Calculated properties

- LiAgBi2O6 (R32, #155): MACE-MPA-0 (machine-learned potential) V/N 13.6 Å^3/atom
- MgPt (P2_13, #198), -1.5% biaxial strain in the (001) plane: SCAN N(E) within ~0.2 eV of EF 0.373 states/eV per atom
- ScB5N6 (P-6m2, #187): PBE+D3(BJ) N(E) within ~0.4 eV of EF 0.120 states/eV per atom
- In2PSb (R3m), at 8 GPa: PET-OMat-S (machine-learned potential) V/N 27.4 Å^3/atom
- Ti2RuFeO6 (R3, #146): CHGNet 0.3.0 (machine-learned potential) (remark: without LO-TO splitting) maximum zone-center phonon frequency (no LO-TO splitting) 466 cm⁻¹
- Sr2ZrTiO6 (I4/m), +1% uniaxial strain along [001], other dimensions held: HSE03 computed lowest direct band-gap energy E_dir 3.922 eV
- RbLi2MnO3 (Pmmn): PBE+U V/N 17.6 Å^3/atom
- SnGeSi2O8 (Pmmm, #47): HSE06@PBE computed Eg 4.26 eV
- Na3In2F5 (I4/mmm, #139): SevenNet-l3i5 (machine-learned potential) (remark: without LO-TO splitting) maximum zone-center phonon frequency (no LO-TO splitting) 380 cm⁻¹
- SrAgMnF6 (C2/c, #15): r2SCAN maximum local spin moment 3.770 Bohr magnetons
- SnO2, two-dimensional crystal: HSE06 IP 9.60 eV
- Pd6GeSi2 (P-6, #174), +1.5% biaxial strain in the (0001) plane: PBEsol (remark: doubtful: the k-mesh, or the interpolation on it, may be too coarse) N(E) within ~0.2 eV of EF 0.215 states/eV per atom
- Y2InGaO6 (P-6m2, #187), -1% biaxial strain in the (0001) plane: PBEsol mh* (harmonic average over directions) 1.201 m₀, strain energy Es 2.045 meV atom⁻¹, average of the two in-plane principal stresses (tension taken as positive) -2.374 GPa
- Ga5ScN6 (R3, #146), on the lattice of Ga5AlN6: PBEsol0 computed lowest direct band-gap energy E_dir 4.587 eV
- K2ClBr (R-3m, #166): PET-OMat-S (machine-learned potential) formation energy -1.98 eV atom⁻¹
- Fe2CoPd (P4/mmm, #123), -1.5% biaxial strain in the (001) plane: PBE strain along the (001) plane normal 1.922 %
- NbMo (Pm-3m, #221): LAK V/N 17.4 Å^3/atom
- HgB2ZrO6 (R-3): PBE formation energy -2.29 eV atom⁻¹
- TaSnS3Se, sheet, +2% biaxial strain in its plane: PBEsol mean nearest-neighbour (NN) spacing 2.484 Å, height difference Δz between the highest and lowest atoms 2.924 Å, minimum distance from Ta to its nearest neighbors 2.348 Å, longest Ta–neighbour distance in the first coordination sphere 2.667 Å
- CaSc2ZrO6 (P2_1/c, #14): rigid-ion Morse (force field) V/N 12.8 Å^3/atom
- Sn2GeSi (Pm), -3% uniaxial strain along [001], other dimensions held: LDA computed Eg 0.00 eV
- Si5GeN8 (Pm, #6), -1.5% biaxial strain in the (001) plane: GFN1-xTB (tight binding) conduction-band effective mass 0.83 m₀
- Sc6CoTe2 (P-62m), -1% uniaxial strain along [0001]: PBEsol lattice parameter a 7.672 Å, c-axis lattice parameter 3.659 Å, calculated density 5.198 g/cm3, mean nearest-neighbour (NN) spacing 2.806 Å, minimum distance from Co to its nearest neighbors 2.573 Å, longest Co–neighbour distance in the first coordination sphere 2.573 Å [observed: unstrained Sc6CoTe2 (P-62m): a = 7.718 Å (polycrystal, 295 K, powder X-ray diffraction)]
- ZnSiN2 (R3m, #160): PET-OMAD-S (machine-learned potential) bulk elastic modulus 181 GPa